Crystal  Symmetry  Method  Remark  Result  experiment
alpha-Li2O  -  r2SCAN  -  E_form -1.98 eV/atom  formation enthalpy = -596 kJ/mol (298 K)
PrB6  Pm-3m  AM05  -  average volume per atom 10.0 Å3/atom  volume = 10.00 Å³/atom (diffraction)
Eu3In2P4  Pnnm  r2SCAN+rVV10  -  local spin moment on Eu 6.80 μ_B  -
Mo2BC  Cmcm  r2SCAN  -  lattice parameter a 3.096 Å; cell parameter along the b axis 17.412 Å; c-axis length 3.067 Å  -
orthorhombic LaScO3  -  vdW-DF-cx  -  E_form -3.70 eV/atom  -
rhombohedral S  R-3  r2SCAN  -  computed energy gap 2.34 eV  S (Fddd): band gap = 2.5 eV
BaGa4Se7  Pc  rev-vdW-DF2  -  E_form -0.87 eV/atom  -
TbVO4  I4_1/amd  PBE  -  lattice parameter a 7.228 Å; c-axis length 6.327 Å  a = 7.15, c = 6.31 Å (diffraction)
Cs2AgBiCl6 double perovskite  Fm-3m  HSE06+D3  -  E_form -1.56 eV/atom  -
Sr(NO3)2  Pa-3  r2SCANh  of the electrons alone, at long wavelengths  refraction index 1.55; n_max − n_min 0.000  refractive index = 1.5878 (cubic, at 589 nm)
hexagonal Pd2Ge  P-62m  BEEF-vdW  -  E_form -0.49 eV/atom  -
rhombohedral Ni3S2  -  HSE06+D3  D3 may have made this false  lattice parameter a 5.602 Å; c-axis length 6.922 Å  a = 5.746, c = 7.134 Å (heazelwoodite, rhombohedral)
Na3Sn2ClF6  R-3c  r2SCAN+rVV10  -  lattice parameter a 5.672 Å; c-axis length 42.277 Å  a = 5.741, c = 43.503 Å (296 K, X-ray diffraction)
gamma-Si3N4  -  MS2  -  lattice parameter a 7.722 Å  a = 7.8 Å (γ, powder, X-ray diffraction)
fluorite EuF2  -  PBEsol+U  on the crystal relaxed again in that  electronic part of the relative permittivity (εel) 2.50  electronic permittivity = 2.42 (fluorite, 80 K)
Ti2AlN  P6_3/mmc  SCAN  -  E_form -1.31 eV/atom  -